Computed values

We ran PBE+D3(BJ) on Bi3SbTe6 (space group #160) (-3% equibiaxial strain in (0001), other strain components zero) (remark: doubtful: the gap is so narrow that the bands may be crossed or inverted) and found that its theoretical lowest direct band-gap energy E_dir is 0.199 eV. When CsRbMnCl4 (space group I4mm) (spins ferromagnetic) is calculated with PBEsol, the net spin moment is 0.71 Bohr magnetons per atom. When magnesium mercury fluoride (MgHgF3) (space group #221) is calculated with r2SCAN, the mean density of states in a window of roughly ±0.2 eV centred on E_F is 0.426 states/eV per atom. When Ru11Rh (space group Amm2) is calculated with GFN1-xTB (tight binding), the Voigt–Reuss–Hill shear modulus is 134.3 GPa, the modulus of elasticity (Hill average) is 332.6 GPa, the ν_H is 0.238, the longitudinal sound speed in the polycrystalline material is 5.723 km s⁻¹, the transverse wave speed c_T in a polycrystalline solid is 3.354 km s⁻¹ and the Θ_D (elastic) is 458.5 K. When iron cobalt boride (Fe3CoB4) (space group #44) (ε_[100] = +1%, uniaxial) is calculated with AM05, the mean density of states in a window of roughly ±0.2 eV centred on E_F is 0.604 states/eV per atom, the spin polarization near the Fermi level is -59.27 % and the maximum spin magnetic moment on a single atom is 1.563 μ_B. We ran HSE06 on In8P3As5 (space group #6) (Pm configuration, 46% heteroatomic pairs) and found that its theoretical lowest direct band-gap energy E_dir is 0.718 eV. We ran PBEsol on intermetallic CoAuAg2 (space group #25) (ferromagnetic) and found that its mean density of states in a window of roughly ±0.4 eV centred on E_F is 0.907 states/eV per atom, its spin polarization near the Fermi level is -65.82 % and its maximum spin magnetic moment on a single atom is 1.752 μ_B. We ran PBE on ZrPtSi2 (space group Pmn21) (-1.2% biaxial strain in the (010) plane) and found that its d_max from Zr to its first coordination shell is 3.638 Å and its strain component in the direction normal to (010) is 1.320 %. When 1T-SnSe2 (ε_[0001] = -0.75%, uniaxial) is calculated with PBE+D3(BJ), the length of lattice vector a is 3.846 Å, the lattice parameter c is 5.962 Å, the mass per unit volume is 6.015 g/cm3, the mean nearest-neighbor separation is 2.732 Å, the shortest Se–X distance (X in the first shell) is 2.732 Å and the d_max from Se to its first coordination shell is 2.732 Å. In the lab, unstrained SnSe2 (P-3m1) shows a = 3.807, c = 6.128 Å (diffraction). In the lab, unstrained SnSe2 (trigonal, P-3m1) shows a density of 6.01 g/cm³. We ran TASK on Cd2Sc2InGaO8 (space group #12) (under biaxial strain of -3% in the (010) plane) (remark: doubtful) and found that its m_h* (harmonic average over directions) is 1.491 m_e. We ran HSE06@PBE on W2SSe3 (space group #12) and found that its theoretical lowest direct band-gap energy E_dir is 1.847 eV. We ran PET-OMat-S (machine-learned potential) on gallium aluminum antimonide (GaAl4Sb5) (space group #160) and found that its volume per atom is 30.2 Å³ per atom. We ran r2SCAN on tin lead silicide (SnPbSi) (space group #8) (using the SnGeSi cell parameters) and found that its theoretical E_gap is 0.00 eV. When intermetallic TiTaAl4 (space group #38) (ε_[010] = -2%, uniaxial) is calculated with PET-MAD-S 1.6 (machine-learned potential), the volume per atom is 15.6 Å³ per atom. We ran PBE on Pt2Ni6GeSi7 (space group #6) (at a pressure of 15 GPa) and found that its mean density of states in a window of roughly ±0.4 eV centred on E_F is 0.272 states/eV per atom. When rock-salt BaSe (space group #225) is calculated with rSCAN, the formation enthalpy is -2.36 eV atom⁻¹. Experimentally, BaSe (Fm-3m) has a formation enthalpy of -89 kcal/mol (298.15 K). We ran PET-OMat-S (machine-learned potential) on Ni3Ag3Al2 (space group Pmm2) (+1% biaxial strain in the (001) plane) and found that its volume per atom is 14.2 Å³ per atom. When intermetallic Zr10AlPb6Sn (space group #162) (ε_[11-20] = +1.5%, uniaxial) is calculated with PBEsol, the mean density of states in a window of roughly ±0.4 eV centred on E_F is 0.613 states/eV per atom, the strain energy is 2.557 meV atom⁻¹ and the σ (uniaxial, tension positive) is 2.477 GPa. When cadmium indium oxide (Cd2InO) (space group #63) is calculated with PBE, the volume per atom is 20.0 Å³ per atom. We ran PBE on LaAgTi2O6 (space group P4/mmm) and found that its formation enthalpy is -2.74 eV atom⁻¹. When a 2D sheet of tantalum oxide (TaO2) is calculated with r2SCAN+SOC, the mean density of states in a window of roughly ±0.2 eV centred on E_F is 0.841 states/eV per atom. When titanium oxide (TiO2) (space group #152) (under biaxial strain of -1% in the (0001) plane) is calculated with Buckingham (force field), the strain energy is 0.490 meV atom⁻¹ and the average in-plane stress (σ_xx + σ_yy)/2 (tensile > 0) is -0.359 GPa. When MgCdSSe (space group #156) (ε_[11-20] = +3.6%, uniaxial) is calculated with GLLB-SC, the m_h* (harmonic average over directions) is 0.573 m_e. When a sheet of CoCl2 (+1.5% uniaxial strain along a shortest lattice vector, other dimensions held) is calculated with r2SCAN, the electron affinity (EA) is 5.42 eV.